Calculated properties

compound, space group, system, theory, mean atomic volume [Å³ per atom], observed
orthorhombic Hg₄BeSTe₄, Imm2, -, DFT (r2SCAN), 30.5, -
orthorhombic ZnHgCd₂Te₂SeS, Pmm2, -, SevenNet-l3i5 (machine-learned potential), 30.4, -
rhombohedral Al₃Ga₄InN₈, R3m, -, hybrid DFT (HSE06), 11.5, -
tetragonal InAuTe₂, I4̄2d, -, SevenNet-0 (machine-learned potential), 34.9, -
Ta2Nb2NiPd, P4mm, -, MACE-MPA-0 (machine-learned potential), 16.4, -
trigonal Tl₂Lu₂SSe₃, P3m1, -, DFT (r2SCAN), 27.2, -
HfSe, P-6m2, -, hybrid DFT (HSE06), 19.2, -
MgTe, P42/mnm, at 0.5 GPa, DFT (r2SCAN), 34.7, MgTe (P63mc) at ambient pressure: volume 33.00 Å³/atom (diffraction)
monoclinic La₂SbSe, C2/m, -, DFT (PBEsol), 30.6, -
HgTe, F-43m, +0.5% biaxial strain in the (110) plane, vdW-DF3-opt2, 36.1, unstrained HgTe (F-43m): volume 34.01 Å³/atom (diffraction)
cubic Hf₃SiO₈, P4̄3m, -, SOGGA11, 10.4, -
rock-salt zinc(II) selenide, -, +2% equibiaxial strain in (001), HSE03, 19.5, unstrained ZnSe (F-43m): volume 22.55 Å³/atom (diffraction)